Computed values

Formula, Symmetry, lab value, Functional, Mean atomic volume [Å³ per atom]
eta2-CuAl, -, volume = 14.03 Å³/atom (diffraction), GGA-PBEsol, 13.6
beta1-Cu3Al, Fm-3m, -, GGA-PBE, 12.6